Lu3SeS2 (P-3m1) / r²SCAN / formation energy: -1.97 eV/atom
AsRhSb (100) surface (P2_1/c) / r²SCAN / work function: 4.86 eV
F10O2Sn3Sr (C2/m) / r²SCAN / theoretical Kane energy of the transition across the least direct gap: 0.00 eV
CsMnPrTe3 (041) surface (Cmcm) / r2SCAN+rVV10 / surface energy: 0.40 J/m2
barium triselenide (BaSe3) (P-42_1m), temperature: 300, grain: 20 / GGA-PBEsol / lattice thermal conductivity in its best direction at 300 K by the Boltzmann equation in PBEsol: 1.12 W/(m K) / mean lattice thermal conductivity with one isotope of each element at 300 K by the Boltzmann equation in PBEsol: 1.13 W/(m K) / share of the heat-carrying phonons' scattering that is by four-phonon collisions at 300 K by the Boltzmann equation in PBEsol: 7.0 % / free path beyond which half of the heat is carried at 300 K by the Boltzmann equation in PBEsol: 12.3 nm / lattice thermal conductivity along a at 300 K by the Boltzmann equation in PBEsol: 1.12 W/(m K) / lattice thermal conductivity along b at 300 K by the Boltzmann equation in PBEsol: 1.12 W/(m K) [measured: thermal conductivity 1.07 W/(m K) (polycrystal, 295 K, total thermal conductivity of a semiconductor)]
AsTeSe2 (P1) / an optimally tuned hybrid (PBE-based, with a spin-orbit correction) / theoretical excess of the least direct gap over the band gap, by the optimally tuned hybrid: 0.17 eV
Ba3MoO6 (R-3) / r²SCAN / formation energy: -2.75 eV/atom
AuSb (P6_3/mmc) / r²SCAN / bulk modulus: 95 GPa
aluminum tantalate (AlTaO4) (C2/m) / r²SCAN / electronic permittivity by r2SCAN: 3.65
HgZnPb2Sb4 (I-4) / r2SCAN+rVV10 / volume: 34.2 Å³/atom
Ba4SrBi3O12 (Im-3m) / r²SCAN / density: 7.27 g/cm³ / energy above competing phases: 35 meV/atom / cohesive energy: 4.66 eV/atom / states at Fermi level: 0.14 per eV per atom
Ge2O6Zr (P-31m) / an optimally tuned hybrid (PBE-based, with a spin-orbit correction) / theoretical excess of the least direct gap over the band gap, by the optimally tuned hybrid: 0.18 eV
BeCu2SiTe4 (110) surface (I-4) / r2SCAN+rVV10 / surface energy: 0.64 J/m2
AlCo2Mn (Fm-3m) / r²SCAN / volume: 11.3 Å³/atom
Bi2O5Ti (Cmc2_1) / r2SCAN, averaged at 300 K, over all directions / mean hole mass: 2.15 mₑ
Ca3IrO6 (P21/c) / r²SCAN / magnetic moment: 0.00 μB/atom
O12Sc4Ti3 (P-1) / r²SCAN / bulk modulus: 203 GPa
Ba3Ca2O12SrW2 (Pm) / r2SCAN+rVV10 / density: 6.54 g/cm³ / energy above competing phases: 10 meV/atom / cohesive energy: 6.31 eV/atom
rock-salt scandium bismuthide (Fm-3m), gap: HSE06, wavelength: 365, period: 100, width: 30, height: 150 / Meep, on PBEsol / wire-grid extinction ratio at 365 nm: 31.1 dB / wire-grid transmittance at 365 nm: 67 %
double perovskite barium indium niobate / a fit to the RPA's screening (on r2SCAN's bands) / inverse range of the screening: 1.43 Å⁻¹
F6LiMnV (P321) / r2SCAN+U / volume: 11.3 Å³/atom [measured: volume 11.32 Å³/atom (293 K, diffraction)]
Ca2Ni3O8 (C2/m) / strained cells' levels (r2SCAN, without spin-orbit coupling) / holes' deformation potential: 1.2 eV
Cd2S3TeZn2 (210) surface (C2) / r2SCAN+rVV10 / surface energy: 0.53 J/m2
LiO2Ru (C2/m) / r²SCAN / volume: 9.2 Å³/atom